DFT results

With DFT-LDA, we obtain for beta-NaFeO2-type magnesium silicon nitride (-2% strain applied along the [100] axis) a theoretical minimum vertical band gap of 4.487 eV. Experiment gives MgSiN2 (Pna21) a smallest direct gap of 6.35 eV (film, optical transmittance).